K4W2OCl10 (I4/mmm): theory against experiment

Lattice constant c
- calculated, r²SCAN: 17.82 Å
- lab: 17.648 Å (diffraction)

Volume
- calculated, r²SCAN+U+rVV10: 25.7 Å³/atom
- calculated, r²SCAN+rVV10: 25.49 Å³/atom
- lab: 26.40 Å³/atom (diffraction)

Lattice constant a
- calculated, r²SCAN: 7.044 Å
- lab: 7.132 Å (diffraction)